Computed values

Crystal	Space group	Theory	Debye temperature from elastic wave velocities [K]	expt.
ZnThN2	Pmmn	PET-OMat-S+D3(BJ) (machine-learned potential)	301.9	-
MoWO5	Amm2	GGA-PBEsol	526.7	-
In2Ga2AlSb5	Imm2	GGA-PBEsol	230.7	-
FeMo2Mn	F-43m	GGA-PBEsol	466.1	-
ZrTa	P4/nmm	SOGGA	258.5	-
TiIrCu2	P4/mmm	GGA-PBEsol	353.1	-
Mg2Y	I4/mmm	GGA-PBEsol	301.0	-
ordered CdS0.2Se0.8	R3m	LDA	189.1	-
Mg2NbIn	P4/mmm	SOGGA11	361.7	-
YNaSTe	Cmmm	MACE-MPA-0 (machine-learned potential)	284.3	-
Rb2Li2SeTe	P4mm	GGA-PBEsol	198.2	-
Na4BaP2	R-3m	GGA-PBEsol	296.3	-
Sn3Si4Ge7	R3m	GGA-PBEsol	330.8	-
Ca2MgSe3	P-3m1	r²SCAN	346.8	-
Mg3CdO4	Pmmm	GGA-PBEsol	651.2	-
VGeBi	I4mm	GGA-PBEsol	274.2	-
HfNiAg	I4mm	GGA-PBEsol	292.5	-
ScIrGa2	Cmcm	HSE06	269.6	-
Y4As3N	Pm-3m	PET-OMat-S (machine-learned potential)	370.5	-
K2Tl3InI6	C2	HSE06	103.0	-
Mg3Co2Cu	Cmmm	GGA-PBEsol	453.0	-
Ta3In	P4/mmm	rev-vdW-DF2	286.1	-
D022 TiAl3	I4/mmm	GGA-PBEsol	679.9	Debye temperature 681 K (single crystal, 295 K, from elastic constants, ultrasonic velocities)
HfZrRh2Sb2	R3m	GGA-PBEsol	324.4	-
Hg3Mg3ZnSe7	R3	PET-OMat-S (machine-learned potential)	191.0	-
Ca2LaY	P4mm	HSE06	186.7	-
Ca4PCl5	C2/m	r²SCAN	286.6	-
TiNbWAl	P4mm	HSE06	378.5	-
Si3GeSn2	P3m1	HSE06	371.2	-
ordered Na0.75Li1.25S	Pm	GGA-PBEsol	362.5	-
LaRuAs2	R-3m	r²SCAN	269.1	-
Sc2SnS4	C2/m	PET-OMat-S (machine-learned potential)	328.4	-